We ran r2SCAN+rVV10 on CdCaY4Se8 (space group F-43m) (remark: doubtful: it includes the strain energy of another functional's geometry) and found that its ΔE_mix vs. Fd-3m Y2CaSe4 and Fd-3m Y2CdSe4 is 2.916 meV/atom.
We ran optB88-vdW on the (100) facet of AlIn2As3 (space group I-4m2) (10.5 Å film) and found that its calculated bandgap is 0.93 eV.
We ran r2SCAN+rVV10 on a two-dimensional crystal of Ta2Se5 (space group Pmmn) (2 layers) and found that its electron affinity χ is 5.49 eV.
We ran rev-vdW-DF2 on ZrTaTe4 (space group P-3m1) and found that its length of lattice vector a is 3.798 Å and its unit-cell edge length c is 13.48 Å.
When the (11-20) facet of Ti2CN (space group P-3m1) (9.0 Å film) is calculated with optB88-vdW, the WF is 3.79 eV.
We ran PET-OMat-S (machine-learned potential) on iron substituting for nickel (Fe_Ni) in NiSi2 (space group Fm-3m) (1 in 8) and found that its substitution energy is -0.57 eV.
When the (110) facet of bcc Nb (11.7 Å film) is calculated with AM05, the density of states N(E) averaged over approximately E_F ± 0.2 eV is 1.428 states/eV per atom.
We ran r2SCAN on the (010) surface of WSiC2 (space group Pmn21) (6.6 Å film) (remark: doubtful: it includes the strain energy of another functional's geometry) and found that its surface energy σ is 2.93 J/m².
We ran PET-OMAD-S (machine-learned potential) on Sn6V5NbY (space group Cmm2) and found that its polycrystalline shear wave velocity is 3.184 km s⁻¹ and its θ_D from the mean sound velocity is 397.3 K.
We ran PBEsol on Li2ScInO4 (space group I-4m2) and found that its θ_D from the mean sound velocity is 551.0 K.
We ran AM05 on the (010) surface of CrFeTe2 (space group Imm2) (5.7 Å film) and found that its net spin moment is 1.76 μB/atom.
We ran PET-MAD-S 1.6 (machine-learned potential) on the (100) facet of Ga5PAs2Sb2 (space group Imm2) (8.3 Å film) and found that its surface energy σ is 0.61 J/m².
We ran r2SCAN+D4 on a neutral sulfur vacancy (V_S) (next to 3 In) in a sheet of GaInS2 (36-atom cell) (remark: doubtful) and found that its VBM depth below vacuum is 6.08 eV.
We ran vdW-DF on the (010) surface of CdAl2SnSb4 (space group Cm) (4.5 Å film) (remark: doubtful: it includes the strain energy of another functional's geometry) and found that its surface energy σ is 0.39 J/m².
When Al2GaIn4P7 (space group R3m) is calculated with PBEsol, the length of lattice vector a is 4.028 Å and the unit-cell edge length c is 69.19 Å.
We ran r2SCAN on MoSi5C6 (space group Cm) and found that its density of states N(E) averaged over approximately E_F ± 0.4 eV is 0.243 states/eV per atom.
When the (110) facet of Sn4PbSe5 (space group I4/mmm) (6.0 Å film) is calculated with rVV10 (remark: doubtful: it includes the strain energy of another functional's geometry), the surface energy σ is 0.30 J/m².
We ran PBE+D4 on a film, in (11-20) orientation, of LaSr (about 12 Å thick, with Ca for the outermost Sr) and found that its density of states N(E) averaged over approximately E_F ± 0.2 eV is 1.875 states/eV per atom.
When Ni3ZnO4 (space group Pm-3m) is calculated with rigid-ion Morse (force field) (remark: not the ground state), the bulk modulus K is 194 GPa.
We ran r2SCAN on the (010) facet of AlScN2 (space group Pna2_1) (13.7 Å film) and found that its electron affinity χ is 1.70 eV.
When the (11-20) facet of AlGa4As5 (space group Cm) (8.1 Å film) is calculated with LDA, the calculated minimum vertical band gap is 1.262 eV. Experiment gives Al0.2Ga0.8As (alloy, F-43m) a band gap of 1.7 eV (film, host layers of quantum well solar cell).
When the (111) facet of antifluorite Li2O (10.7 Å film) is calculated with PBE, the surface energy σ is 0.53 J/m².
When arsenic substituting for tellurium (As_Te) (3-fold site) in SnGe2SeTe2 (space group P3m1) (1 in 8) is calculated with MACE-MPA-0 (machine-learned potential), the substitution energy is 0.56 eV.
We ran PBE on cobalt substituting for lithium (Co_Li) in AgLiCl2 (space group R-3m) (1 in 7) and found that its net μ_spin per cell is 2.032 μ_B and its largest local spin magnetic moment μ_spin is 1.937 μ_B.
We ran PBE on aluminum substituting for cobalt (Al_Co) (site 2 of 2) in Ni2Co3Si10 (space group C2/m) (1 in 6) and found that its substitution energy is 3.32 eV.
When Pb2SeTe (space group P4/mmm) is calculated with PBE, the volume is 32.7 Å³/atom.
We ran PBE+D3(BJ) on hexagonal GaTe (space group P6_3/mmc) and found that its volume is 29.9 Å³/atom. In the lab, GaTe (C2/m) shows a volume of 29.94 Å³/atom (diffraction).
We ran PBEsol on the (11-20) facet of TaGaC2 (space group R3m) (8.6 Å film) and found that its VBM depth below vacuum is 4.30 eV.
We ran PET-OMat-S (machine-learned potential) on the (11-20) surface of trigonal BaSi2 (space group P-3m1) (10.1 Å film) and found that its surface energy σ is 0.44 J/m².
When the (100) facet of tetragonal HfO2 (7.1 Å film) is calculated with PBEsol, the electron affinity χ is 2.17 eV. Experiment gives HfO2 (phase not stated) an electron affinity of 2.7 eV.
When AlZnIr4B4 (space group C2/m) is calculated with PET-OMat-S (machine-learned potential) (remark: doubtful: it relaxed to a cell whose proportions differ from the given one's by over 8%), the volume is 11.3 Å³/atom.
When neutral titanium on the tin site (Ti_Sn) in SnTi3 (space group Pm-3m) (32-atom cell, Sn-rich) is calculated with r2SCAN, the formation enthalpy is 1.64 eV.